Computed values

hexagonal ordered W0.5Mo0.5S2 in No. 187, under 1 GPa pressure by PBE+D3(BJ) => atomic volume 17.0 Å³/atom
rhombohedral tantalum vanadium molybdenum oxide (TaV2MoO6) in No. 146 by PBE => atomic volume 10.6 Å³/atom
orthorhombic Sb2GaP2As in No. 44 by PBE => atomic volume 27.2 Å³/atom
hexagonal ordered Ge0.75Si0.25 in No. 186 by r2SCAN => atomic volume 22.1 Å³/atom
trigonal cadmium mercury zinc sulfide (CdHgZnS3) in No. 156, -3.6% biaxial strain parallel to (0001) by PBEsol => atomic volume 22.1 Å³/atom
tetragonal titanium vanadium silicide (TiV4Si3) in No. 140, +3% biaxial strain parallel to (001) by r2SCAN => atomic volume 13.8 Å³/atom
rhombohedral ruthenium cobalt silicide (RuCoSi4) in No. 166, under 1.5 GPa pressure by PBEsol => atomic volume 13.5 Å³/atom
monoclinic zirconium scandium nitride (ZrSc5N6) in No. 12 by SCAN => atomic volume 11.5 Å³/atom
trigonal Mn-Ni-Co compound MnNi4Co5 in No. 156, uniaxial strain ε = +1.5% along [1-100] by PBEsol => atomic volume 10.4 Å³/atom
hexagonal hafnium sulfide (HfS2) in No. 186 by LDA => atomic volume 20.9 Å³/atom
cubic SrSi2 by PBEsol => atomic volume 22.8 Å³/atom [measured: volume 23.26 Å³/atom (diffraction)]
tetragonal ordered W0.5Mo0.5O3 in No. 139, under 2.5 GPa pressure by MACE-MPA-0 (machine-learned potential) => atomic volume 14.2 Å³/atom
trigonal lead cadmium iodide (PbCdI4) in No. 156, +3.6% biaxial strain parallel to (0001) by r2SCAN+rVV10 => atomic volume 40.4 Å³/atom
tetragonal InAsN2 in No. 115 by PBEsol => atomic volume 14.4 Å³/atom
hexagonal GeO2 in No. 194 by rigid-ion Morse (force field) => atomic volume 20.8 Å³/atom [measured: GeO2 (P42/mnm): volume 9.26 Å³/atom (diffraction)]
Fe2Rh2Hg5 in Fmmm by PBE => atomic volume 20.1 Å³/atom